Relaxed structures from a DFT study of Sn on As's site in InAs (F-43m)

They can include metastable forms, forms that only their symmetry keeps from distorting, and reference structures, such as a clean host or a free molecule. Many lattices were held, and may come from another functional.

A supercell with the defect (31 As, 32 In and 1 Sn atoms, charge +1, net moment 2 μB), relaxed in r2SCAN:
64
Lattice="0 12.2627 0 -12.2627 0 0 0 0 12.2627" pbc="T T T"
In -6.124 0.006 0.002
In -3.07 3.067 0.004
In -12.26 6.141 0.003
In -9.197 9.195 0.003
Sn -10.729 1.539 1.534
As -4.597 1.536 1.534
As -7.636 4.629 1.54
As -1.559 4.63 1.528
As -10.729 7.667 1.534
As -4.597 7.668 1.534
As -7.637 10.708 1.527
As -1.558 10.707 1.54
In -3.071 0.005 3.066
In -6.124 3.067 3.064
In -0.08 3.151 3.148
In -9.198 6.14 3.065
In -3.08 6.15 3.08
In -12.26 9.194 3.065
In -6.116 9.186 3.078
In -9.116 12.188 3.146
As -7.636 1.543 4.626
As -1.559 1.531 4.627
As -10.723 4.629 4.627
As -4.6 4.603 4.601
As -7.662 7.666 4.6
As -1.533 7.67 4.601
As -10.735 10.708 4.626
As -4.596 10.731 4.601
In -12.261 0.006 6.139
In -9.199 3.067 6.139
In -3.081 3.082 6.149
In -6.13 6.136 6.132
In -0.012 6.15 6.148
In -9.185 9.186 6.147
In -3.066 9.199 6.134
In -6.116 12.254 6.147
As -10.729 1.536 7.665
As -4.598 1.535 7.665
As -7.662 4.603 7.663
As -1.533 4.603 7.668
As -10.729 7.668 7.665
As -4.598 7.666 7.665
As -7.662 10.731 7.667
As -1.533 10.732 7.663
In -9.197 0.005 9.192
In -12.259 3.067 9.192
In -6.114 3.082 9.182
In -3.066 6.136 9.197
In -9.183 6.151 9.183
In -6.129 9.199 9.196
In -0.011 9.186 9.184
In -3.079 12.253 9.184
As -7.636 1.531 10.703
As -1.559 1.542 10.704
As -10.735 4.63 10.704
As -4.595 4.603 10.73
As -7.661 7.67 10.729
As -1.533 7.666 10.729
As -10.722 10.707 10.705
As -4.599 10.731 10.729
In -9.115 3.151 12.183
In -0.079 12.187 12.184
In -6.114 6.15 12.251
In -3.079 9.186 12.252

A supercell with the defect (107 As, 108 In and 1 Sn atoms, charge +1, net moment 2 μB), relaxed in r2SCAN:
216
Lattice="0 18.3941 0 -18.3941 0 0 0 0 18.3941" pbc="T T T"
In -3.075 3.065 0.001
In -15.329 15.319 0.001
Sn -16.849 1.546 1.52
As -10.727 1.536 1.53
As -4.602 1.532 1.534
As -13.755 4.639 1.518
As -7.664 4.6 1.531
As -1.552 4.62 1.529
As -16.858 7.667 1.53
As -10.711 7.683 1.536
As -4.608 7.674 1.525
As -13.794 10.73 1.531
As -7.664 10.731 1.532
As -1.533 10.729 1.532
As -16.862 13.792 1.534
As -10.72 13.786 1.525
As -4.618 13.776 1.543
As -13.775 16.842 1.529
As -1.582 16.813 1.544
As -7.665 16.861 1.532
In -9.195 0.004 3.062
In -12.263 3.071 3.054
In -6.135 3.068 3.065
In -15.323 6.131 3.054
In -9.196 6.133 3.063
In -3.086 6.152 3.075
In -18.39 9.199 3.062
In -12.261 9.198 3.063
In -6.136 9.201 3.071
In -15.326 12.259 3.065
In -9.193 12.258 3.071
In -3.066 12.257 3.068
In -12.242 15.308 3.074
In -6.137 15.328 3.068
In -0.005 15.312 3.07
In -3.082 18.389 3.071
In -0.097 3.113 3.163
In -15.282 18.297 3.163
As -13.775 1.537 4.618
As -7.665 1.534 4.598
As -1.581 1.522 4.647
As -16.858 4.62 4.618
As -10.73 4.599 4.596
As -4.603 4.6 4.601
As -13.795 7.665 4.597
As -7.665 7.665 4.598
As -1.532 7.669 4.598
As -16.861 10.73 4.598
As -10.729 10.729 4.598
As -4.601 10.728 4.601
As -13.794 13.792 4.6
As -7.666 13.794 4.601
As -1.539 13.787 4.605
As -16.873 16.813 4.647
As -10.725 16.862 4.598
As -4.607 16.855 4.605
In -15.33 3.065 6.14
In -9.195 3.069 6.128
In -12.262 6.133 6.128
In -6.136 6.136 6.134
In -15.325 9.199 6.128
In -9.197 9.197 6.133
In -3.07 9.199 6.135
In -12.259 12.258 6.134
In -6.132 12.263 6.134
In -0.002 12.257 6.132
In -9.195 15.325 6.135
In -3.068 15.326 6.133
In -6.137 18.392 6.132
In -0.005 18.389 6.148
In -3.103 3.072 6.169
In -0.009 6.152 6.152
In -15.322 15.291 6.169
In -12.242 18.386 6.152
As -16.862 1.532 7.668
As -10.72 1.54 7.673
As -4.618 1.523 7.683
As -13.792 4.602 7.666
As -7.664 4.601 7.664
As -1.535 4.6 7.668
As -16.854 7.674 7.674
As -10.729 7.665 7.662
As -4.599 7.665 7.665
As -13.794 10.73 7.664
As -7.664 10.73 7.664
As -1.535 10.728 7.666
As -16.871 13.776 7.683
As -10.73 13.795 7.665
As -4.6 13.794 7.666
As -13.794 16.86 7.668
As -7.666 16.859 7.666
As -1.539 16.855 7.673
In -15.326 0 9.201
In -12.262 3.069 9.201
In -6.138 3.069 9.203
In 0 3.068 9.201
In -15.326 6.133 9.201
In -9.196 6.134 9.195
In -3.069 6.136 9.202
In -12.26 9.198 9.195
In -6.132 9.199 9.198
In -0.006 9.201 9.202
In -15.326 12.256 9.203
In -9.196 12.262 9.198
In -3.068 12.263 9.197
In -12.259 15.326 9.202
In -6.131 15.326 9.197
In -0.002 15.328 9.203
In -9.193 18.389 9.201
In -3.066 18.392 9.203
As -13.794 1.535 10.73
As -7.664 1.534 10.729
As -1.533 1.533 10.73
As -16.86 4.6 10.73
As -10.726 4.603 10.727
As -4.599 4.6 10.73
As -13.791 7.668 10.727
As -7.663 7.666 10.729
As -1.533 7.665 10.731
As -16.86 10.73 10.73
As -10.729 10.731 10.729
As -4.598 10.73 10.73
As -13.794 13.795 10.73
As -7.664 13.796 10.73
As -1.535 13.794 10.732
As -16.861 16.861 10.73
As -10.729 16.861 10.731
As -4.6 16.859 10.732
In -18.39 0.004 12.261
In -12.262 0.002 12.262
In -15.322 3.072 12.263
In -9.19 3.069 12.255
In -3.063 3.069 12.261
In -18.392 6.133 12.262
In -12.257 6.136 12.257
In -6.129 6.134 12.262
In -15.324 9.205 12.256
In -9.195 9.199 12.261
In -3.067 9.197 12.263
In -12.26 12.265 12.262
In -6.132 12.262 12.262
In -0.005 12.258 12.259
In -15.325 15.332 12.261
In -9.197 15.328 12.263
In -3.069 15.325 12.261
In -6.136 18.389 12.259
As -16.858 1.536 13.793
As -10.711 1.53 13.777
As -4.608 1.54 13.785
As -13.787 4.607 13.788
As -7.662 4.603 13.791
As -1.531 4.599 13.795
As -16.864 7.683 13.777
As -10.726 7.668 13.792
As -4.597 7.665 13.795
As -13.791 10.733 13.791
As -7.663 10.731 13.794
As -1.533 10.729 13.795
As -16.854 13.786 13.785
As -10.729 13.798 13.795
As -4.599 13.795 13.796
As -13.795 16.863 13.795
As -7.665 16.862 13.795
As -1.532 16.862 13.791
In -15.323 0.012 15.329
In -9.196 0.002 15.327
In -18.382 3.071 15.329
In -12.231 3.074 15.296
In -6.135 3.069 15.327
In -9.191 6.136 15.323
In -3.062 6.133 15.327
In -15.32 6.163 15.296
In -18.392 9.198 15.327
In -12.258 9.202 15.323
In -6.129 9.198 15.326
In -15.325 12.259 15.327
In -9.196 12.265 15.326
In -3.068 12.258 15.324
In -12.261 15.332 15.327
In -6.136 15.326 15.324
In -0.009 15.308 15.308
In -3.086 18.386 15.308
As -13.755 1.548 16.82
As -1.552 1.537 16.84
As -16.846 4.639 16.82
As -16.858 16.842 16.84
As -7.664 1.535 16.86
As -10.722 4.607 16.853
As -4.6 4.602 16.858
As -13.787 7.672 16.853
As -7.662 7.668 16.857
As -1.531 7.664 16.861
As -16.859 10.73 16.86
As -10.726 10.733 16.857
As -4.599 10.73 16.86
As -13.792 13.794 16.858
As -7.664 13.796 16.859
As -1.535 13.792 16.86
As -10.73 16.863 16.861
As -4.602 16.86 16.86
In -15.266 3.129 18.331
In -0.097 18.297 18.347
In -12.263 0.012 18.389
In -6.135 0.001 18.392
In -9.198 3.072 18.388
In -18.382 6.131 18.388
In -6.135 6.132 18.391
In -12.231 6.163 18.385
In -15.322 9.197 18.388
In -9.19 9.205 18.39
In -3.063 9.199 18.391
In -12.262 12.259 18.391
In -6.137 12.257 18.391
In 0 12.259 18.392
In -9.195 15.332 18.391
In -3.103 15.291 18.388

A supercell with the defect (31 As, 32 In and 1 Sn atoms, charge +1, net moment 2 μB), relaxed in HSE06 with r2SCAN's correction to the forces for the k-mesh:
64
Lattice="0 12.2189 0 -12.2189 0 0 0 0 12.2189" pbc="T T T"
In -6.102 0.007 -0.001
In -3.064 3.052 0.003
In -12.213 6.117 0
In -9.166 9.155 0.002
Sn -10.681 1.538 1.517
As -4.581 1.528 1.527
As -7.605 4.614 1.529
As -1.549 4.607 1.516
As -10.69 7.637 1.527
As -4.581 7.638 1.527
As -7.613 10.671 1.515
As -1.56 10.66 1.542
In -6.103 3.055 3.048
In -9.164 6.116 3.048
In -3.07 6.121 3.067
In -6.099 9.149 3.066
In -0.001 9.148 3.055
In -3.07 12.217 3.057
In -0.102 3.141 3.157
In -9.079 12.118 3.156
As -7.613 1.54 4.604
As -1.559 1.513 4.614
As -10.68 4.606 4.604
As -4.584 4.582 4.582
As -7.637 7.635 4.582
As -1.531 7.635 4.586
As -10.707 10.66 4.614
As -4.584 10.687 4.586
In -0.001 -0.001 6.125
In -9.167 3.053 6.119
In -3.072 3.068 6.127
In -6.108 6.112 6.107
In -0.012 6.121 6.125
In -9.151 9.148 6.126
In -3.059 9.16 6.114
In -6.098 12.207 6.124
As -10.691 1.528 7.637
As -4.581 1.528 7.636
As -7.633 4.586 7.631
As -1.527 4.582 7.639
As -10.691 7.638 7.636
As -4.583 7.635 7.637
As -7.636 10.691 7.638
As -1.531 10.688 7.639
In -6.091 3.073 9.146
In -9.147 6.128 9.146
In -9.163 0.006 9.157
In -12.212 3.055 9.158
In -3.052 6.112 9.162
In -0.012 9.15 9.153
In -6.107 9.165 9.161
In -3.07 12.207 9.153
As -7.605 1.526 10.66
As -1.549 1.539 10.668
As -10.693 4.614 10.66
As -4.575 4.586 10.688
As -7.632 7.643 10.688
As -1.527 7.636 10.691
As -10.679 10.671 10.668
As -4.584 10.692 10.691
In -9.072 3.148 12.126
In -0.102 12.117 12.133
In -6.091 6.127 12.202
In -3.072 9.148 12.205

A supercell with the defect (31 As, 32 In and 1 Sn atoms, charge +1, net moment 2 μB), relaxed in PBEsol with r2SCAN's correction to the forces for the k-mesh:
64
Lattice="0 12.2452 0 -12.2452 0 0 0 0 12.2452" pbc="T T T"
In -3.063 3.058 0.004
In -0.006 6.128 0.006
In -9.186 9.182 0.003
In -6.117 12.241 0.005
Sn -10.726 1.52 1.542
As -4.59 1.531 1.53
As -7.633 4.612 1.542
As -1.563 4.626 1.529
As -10.713 7.655 1.529
As -4.594 7.652 1.53
As -7.62 10.683 1.528
As -1.547 10.699 1.524
In -3.056 0.005 3.057
In -6.118 3.055 3.066
In -0.059 3.145 3.121
In -9.191 6.127 3.066
In -3.078 6.142 3.078
In -12.239 9.19 3.055
In -6.105 9.167 3.077
In -9.101 12.187 3.12
As -7.62 1.533 4.625
As -1.547 1.538 4.608
As -10.713 4.625 4.625
As -4.592 4.595 4.595
As -7.651 7.654 4.595
As -1.526 7.664 4.588
As -10.707 10.699 4.608
As -4.582 10.718 4.588
In -12.239 0.006 6.117
In -9.187 3.059 6.125
In -3.076 3.067 6.138
In -6.125 6.12 6.126
In -0.016 6.142 6.14
In -9.179 9.17 6.137
In -3.061 9.184 6.123
In -6.104 12.229 6.139
As -1.526 10.718 7.642
As -10.713 1.531 7.652
As -4.594 1.531 7.655
As -7.653 4.592 7.655
As -1.533 4.595 7.654
As -10.714 7.651 7.656
As -4.59 7.654 7.651
As -7.65 10.711 7.653
In -6.114 3.067 9.177
In -0.004 3.055 9.18
In -9.178 6.13 9.177
In -3.066 6.12 9.186
In -6.125 9.179 9.185
In -0.016 9.167 9.165
In -9.189 12.24 9.179
In -3.078 12.229 9.165
As -7.634 1.52 10.695
As -1.563 1.533 10.681
As -10.726 4.612 10.696
As -4.593 4.591 10.716
As -7.653 7.652 10.715
As -1.534 7.654 10.711
As -10.712 10.683 10.682
As -4.592 10.711 10.711
In -9.119 3.127 12.18
In -6.114 6.13 12.24
In -3.076 9.17 12.24
In -0.059 12.187 12.163
